compound & space group & case & method & remark & result & observed \\
\hline
inverse spinel Mg2TiO4 & Imma & -1.5% biaxial strain in the (010) plane & DFT-PBEsol & - & maximum first-shell bond length around magnesium 2.079 Å; strain perpendicular to the (010) plane 0.935 % & - \\
HfNi$_{2}$Al$_{5}$ & I4/mmm, #139 & - & DFT-r2SCAN & - & lattice parameter a 3.978 Å; length of lattice vector c 14.41 Å; volumetric mass density 6.274 g cm⁻³; mean nearest-neighbour distance 2.501 Å; shortest Ni nearest-neighbour distance 2.397 Å; maximum first-shell bond length around nickel 2.827 Å & - \\
LuCl$_{3}$ & P6$_{3}$/m, #176 & - & DFT-PBEsol & - & atomic volume 23.7 Å³ per atom & - \\
NbSn$_{2}$S$_{5}$Se & P3m1, #156 & - & vdW-DF2 & - & density of states N(E) averaged over approximately E$_{F}$ ± 0.2 eV 0.293 states/eV per atom & - \\
MgZr$_{4}$N$_{5}$ & Immm, #71 & +1.5% biaxial strain in the (001) plane & DFT-PBEsol & - & density of states N(E) averaged over approximately E$_{F}$ ± 0.2 eV 0.252 states/eV per atom; energy difference ΔE with respect to the unstrained lattice 8.217 meV per atom; average in-plane normal stress (+ tensile, − compressive) 7.465 GPa & - \\
MgTiO3 & Cmcm & - & WC & - & effective mass of electrons 1.09 m_e & - \\
Sn$_{2}$Ge$_{5}$Te$_{7}$ & R$\bar{3}$m, #166 & -1% uniaxial strain along [0001] & DFT-r2SCAN & - & lattice parameter a 4.312 Å; length of lattice vector c 73.22 Å; volumetric mass density 6.311 g cm⁻³; mean nearest-neighbour distance 3.019 Å; shortest Ge nearest-neighbour distance 2.996 Å; maximum first-shell bond length around germanium 3.004 Å & - \\
Pb2FeMoO6 & P4/mmm & - & DFT-PBEsol & - & atomic volume 12.3 Å³ per atom & - \\
TiVCSi & P$\bar{3}$m1, #164 & - & DFT (LDA) & doubtful: it includes the strain energy of another functional's geometry & enthalpy of formation -0.75 eV/atom & - \\
Zn$_{2}$SbNi$_{3}$O$_{8}$ & R$\bar{3}$m, #166 & - & DFT-PBEsol & not the ground state; without LO-TO splitting & top zone-centre optical mode 654 cm-1 & - \\
RbCaSbCl$_{6}$ & P312, #149 & - & MS2 & - & effective mass of electrons 1.36 m_e & - \\
Ti$_{7}$Mn$_{2}$ & C2/m, #12 & -1.6% biaxial strain in the (001) plane & DFT-PBEsol & - & density of states N(E) averaged over approximately E$_{F}$ ± 0.2 eV 1.074 states/eV per atom; energy difference ΔE with respect to the unstrained lattice 6.575 meV per atom; average in-plane normal stress (+ tensile, − compressive) -4.285 GPa & - \\
C14H4S12 & P-1 & at 2 GPa & DD-r2SCANH & - & calculated minimum direct band gap 2.344 eV & - \\
VS & I4$_{1}$md, #109 & on the lattice of NbS & DFT-PBEsol & - & calculated bandgap energy 0.00 eV & - \\
CdBe$_{2}$S$_{2}$Se & R3m, #160 & - & DFT-r2SCAN & - & θ$_{D}$^el 372.7 K & - \\
In$_{3}$Ga$_{4}$AlAs$_{8}$ & Pm, #6 & +1% biaxial strain in the (010) plane & DFT-HSE06 & - & calculated bandgap energy 0.57 eV & - \\
Y$_{3}$Pd$_{2}$Al$_{7}$ & R$\bar{3}$m, #166 & - & PET-MAD-S 1.6 (machine-learned potential) & without LO-TO splitting & top zone-centre optical mode 393 cm-1 & - \\
Cd2ZnSe3 & P3m1 & - & revPBE0 & - & calculated bandgap energy 2.42 eV & Cd2ZnSe3 (alloy, P63mc): band gap = 1.99 eV (295 K, photoluminescence) \\
Sc$_{3}$Hf$_{3}$MnTeSe & P$\bar{6}$, #174 & spins ferromagnetic & DFT-r2SCAN & - & net magnetization 0.24 μB per atom & - \\
Ru$_{7}$Co & Fm$\bar{3}$m, #225 & - & HISS & - & calculated bandgap energy 0.00 eV & - \\
V5Cu & P4/mmm & - & SevenNet-l3i5 (machine-learned potential) & - & enthalpy of formation 0.04 eV/atom & - \\
VWB$_{4}$ & Pmmm, #47 & +1% uniaxial strain along [100] & DFT-r2SCAN & - & density of states N(E) averaged over approximately E$_{F}$ ± 0.2 eV 0.417 states/eV per atom; energy difference ΔE with respect to the unstrained lattice 1.372 meV per atom; applied uniaxial stress (σ > 0 for tension) 5.487 GPa & - \\
In$_{7}$GaAs$_{4}$Sb$_{4}$ & Pm, #6 & - & SG4 & doubtful: it includes the strain energy of another functional's geometry & enthalpy of formation -0.06 eV/atom & - \\
Sn6AlGaN2 & Amm2 & - & DFT-PBEsol & - & atomic volume 20.0 Å³ per atom & - \\